* In5PAs2Sb2 (C2/m), +2.25% shear strain between [001] and [010]: r²SCAN density of states within about 0.2 eV of the Fermi energy 0.467 states/eV per atom, E(ε) − E(0) 1.078 meV/atom, shear stress 0.664 GPa
* In2Ga2P3As (Cmm2): GGA-PBEsol V/N 23.3 Å³/atom
* Lu₂AgP₂O (C2/m): GGA-PBEsol density of states within about 0.4 eV of the Fermi energy 0.085 states/eV per atom, modulus of rigidity (Hill average) 39.83 GPa, E_VRH 105.9 GPa, ν_H 0.329, v_L (polycrystal) 4.240 km s⁻¹, polycrystalline shear wave velocity 2.141 km s⁻¹
* IrCuAl₆ (P4/mmm): MACE-MPA-0 (machine-learned potential) K_0 128 GPa
* ThCr2Si2-type ScCo₂Si₂: SevenNet-0 (machine-learned potential) V/N 13.7 Å³/atom
* TaZrMo₄ (F-43m): GGA-PBEsol V/N 17.2 Å³/atom
* NbIr3 (Pm-3m): PET-MAD-S 1.6 (machine-learned potential) V/N 14.8 Å³/atom; vs experiment: volume = 14.75 Å³/atom (diffraction)
* Zn₃HgS₄ (P-43m): SCAN+rVV10 V/N 20.6 Å³/atom
* BaCa2Ta2O8 (R3m): GGA-PBEsol Γ-point frequency of the computational cell's topmost phonon branch 946.0 cm-1
* K₂Li₂SSe (P4mm): PET-MAD-S 1.6 (machine-learned potential) minimum optical phonon frequency ω_min at the Γ point (imaginary modes negative) 98.99 cm-1
* CsKGeCl₆ (F-43m): LDA (remark: doubtful) directionally averaged hole effective mass (harmonic mean) 1.662 m0
* Sc₂S (P4/nmm): r²SCAN formation energy per atom -1.43 eV/atom
* NbNi₂ (Cmcm): GGA-PBEsol (remark: without LO-TO splitting) highest-frequency Γ mode without LO–TO splitting 245 cm-1
* In₂AlAs₂P (Cm): PBEsol0 theoretical lowest direct bandgap 1.954 eV
* SrCaF₄ (P4/mmm): GGA-PBEsol (remark: without LO-TO splitting) highest-frequency Γ mode without LO–TO splitting 372 cm-1
* CuAgPb2N2O2 (Pm): HSE06 (remark: doubtful: it relaxed to a cell whose proportions differ from the given one's by over 8%) formation energy per atom 0.27 eV/atom